monoclinic CsSnCl3 (P21/c): calculated and measured properties

Band gap
- experiment: 3.33 eV (optical gap, at room temperature, by UV-visible absorption spectroscopy, on a powder)
- calculated, GGA-PBEsol: 2.40 eV
- calculated, r2SCAN meta-GGA: 2.83 eV
- calculated, mBEEF: 2.92 eV
- calculated, DFT-LDA: 2.37 eV
- calculated, TASK: 4.16 eV
- calculated, HSE06 hybrid DFT: 3.61 eV
- calculated, r2SCAN+rVV10: 3.17 eV
- calculated, DD-r2SCANH with spin-orbit coupling: 4.75 eV

Volume
- experiment: 34.30 Å³/atom (diffraction)
- calculated, GGA-PBEsol: 33.53 Å³/atom
- calculated, r2SCAN meta-GGA: 35.37 Å³/atom
- calculated, r2SCAN+rVV10: 33.08 Å³/atom

Density
- experiment: 3.46 g/cm³ (monoclinic, single crystal, X-ray density)
- experiment: 3.45 g/cm³ (monoclinic, single crystal, directly measured density)
- calculated, GGA-PBEsol: 3.546 g/cm³
- calculated, r2SCAN+rVV10: 3.59 g/cm³
- calculated, r2SCAN meta-GGA: 3.36 g/cm³